Compound & Symmetry & Functional & Formation enthalpy [eV per atom] & measured \\
\hline
Li2CO3 & Cmc21 & r2SCAN0 & -2.0 & Li2CO3 (C2/c): formation enthalpy -1200 kJ/mol (thermochemical compilation) \\